Within r²SCAN+rVV10, Ba2CuGa3 (P-6m2, No. 187) is found to have a volume per atom of 27.3 Å3/atom.
Within DFT-r2SCAN, TiW6Re3 (R-3m) is found to have a formation energy from the elements of -0.15 eV atom⁻¹.
Zn2NI (Pbca, No. 61) was studied in r²SCAN+rVV10, where its calculated band-gap energy equals 2.26 eV.
Within r²SCAN+rVV10, Bi2O2(TeO3) (C2/c, No. 15) (remark: without LO-TO splitting) is found to have an ω_max(Γ) of 766 cm⁻¹. When Bi2O2(TeO3) (Aem2) is measured, the highest zone-centre phonon is 762 cm⁻¹ (nanostructure, 20 nm, Raman).
Within DFT-PBEsol, Al2CrN3 (Cmc21, No. 36) (remark: the magnetic order is undecided) is found to have a largest local moment of 2.17 Bohr magnetons, a magnetic polarization J of 0.54 T, an unsigned degree of spin polarisation at EF of 98 % and a lowest energy among non-FM spin configurations, referenced to FM of 0.0 meV per magnetic atom.
Within DFT-r2SCAN, Ac4OsCI2 (P-3m1, No. 164) is found to have a volume per atom of 33.5 Å3/atom.
HfGeSe3 (R3m, No. 160) was studied in DFT-HSE06, where its calculated band-gap energy equals 0.00 eV.
ordered BaHf0.5Ti0.5O3 (Fm-3m, No. 225) was studied in DFT-HSE06, where its formation energy from the elements equals -3.34 eV atom⁻¹.